First-principles data

Task: estimate the r2SCAN result for hexagonal RbHf5N6(0001) (P6_3/mmc, hexagonal).
Answer: work function 2.60 eV

Q: What does r2SCAN give for the (01-18) surface of MnCo3Al4 (R-3m)?
A: The work function is 4.72 eV.

Task: estimate the r2SCAN result for trigonal LaPaNi2Si2(01-12) (P-3m1, trigonal) (no spin).
Answer: work function 2.79 eV

Task: estimate the r2SCAN result for the (11-22) surface of LaPtP (P-6m2).
Answer: work function 3.31 eV

Q: What does r2SCAN give for orthorhombic MgRh2IrSnGe(111) (Pnma, orthorhombic)?
A: The work function is 4.33 eV.

Task: estimate the r2SCAN result for rhombohedral Y3Pt4(4-3-11) (R-3, rhombohedral).
Answer: work function 3.55 eV

Task: estimate the r2SCAN result for the (11-22) surface of YThCu6Be4 (P6/mmm).
Answer: work function 3.66 eV

Task: estimate the r2SCAN result for the (110) surface of Ti2FeCo (Fm-3m).
Answer: work function 4.39 eV

Q: What does r2SCAN give for the (01-18) surface of PtGaSi (R-3m)?
A: The work function is 4.68 eV.

Q: What does r2SCAN give for monoclinic NiRh2Bi6(11-1) (P2_1/c, monoclinic) (no spin)?
A: The work function is 4.11 eV.

Task: estimate the r2SCAN result for rhombohedral LuSc2WRu4(01-18) (R-3m, rhombohedral).
Answer: work function 4.15 eV

Task: estimate the r2SCAN result for rhombohedral MnFe5Si4(0001) (R-3m, rhombohedral).
Answer: work function 4.46 eV

Task: estimate the r2SCAN result for rhombohedral Ti2Mo2Tc2Al(10-17) (R-3m, rhombohedral).
Answer: work function 4.57 eV

Task: estimate the r²SCAN+rVV10 result for cubic Ti3O4(310) (Pm-3m, cubic).
Answer: work function 3.29 eV

Q: What does r2SCAN give for orthorhombic Hf2Sn(101) (Pnma, orthorhombic)?
A: The work function is 4.16 eV.

Task: estimate the r2SCAN result for hexagonal TaS2(0001) (P6_3/mmc, hexagonal).
Answer: work function 6.08 eV
Experimentally, TaS2 (P63/mmc) has a work function of 5.6 eV.

Task: estimate the r2SCAN result for hexagonal NaTaS2(0001) (P6_3/mmc, hexagonal).
Answer: work function 2.19 eV

Task: estimate the RPBE result for the (001) surface of Pd9Te4 (P21/c).
Answer: work function 4.49 eV

Task: estimate the r2SCAN result for cubic Rh2FeGa(111) (Fm-3m, cubic).
Answer: work function 4.05 eV

Q: What does r2SCAN give for orthorhombic LiIr3Ge2(114) (Pnma, orthorhombic)?
A: The work function is 4.18 eV.

Task: estimate the r2SCAN result for tetragonal LaIr2Si2(105) (I4/mmm, tetragonal).
Answer: work function 3.49 eV

Task: estimate the r2SCAN result for orthorhombic Cu4Al3(001) (Cmcm, orthorhombic).
Answer: work function 4.68 eV

Task: estimate the r2SCAN result for orthorhombic HfCuSi(210) (Pnma, orthorhombic).
Answer: work function 4.33 eV

Q: What does r2SCAN give for the (001) surface of CaRuSb (P4/nmm)?
A: The work function is 2.04 eV.